Calculated properties

## Sc4Au4CuAg3 (space group I4mm)
r²SCAN+SOC results
mean atomic volume: 18 Å³ per atom

## cubic zirconium(IV) carbide
DFT (r2SCAN) results
mean atomic volume: 13 Å³ per atom
experimental value: volume = 12.98 Å³/atom (298 K, diffraction)

## ordered GeS0.5Te0.5 (space group Cm), -1% equibiaxial strain in (001)
DFT (LDA) results
mean atomic volume: 22 Å³ per atom

## chalcopyrite CuBSe2 (space group I-42d)
PET-MAD-S 1.6 (machine-learned potential) results
mean atomic volume: 17 Å³ per atom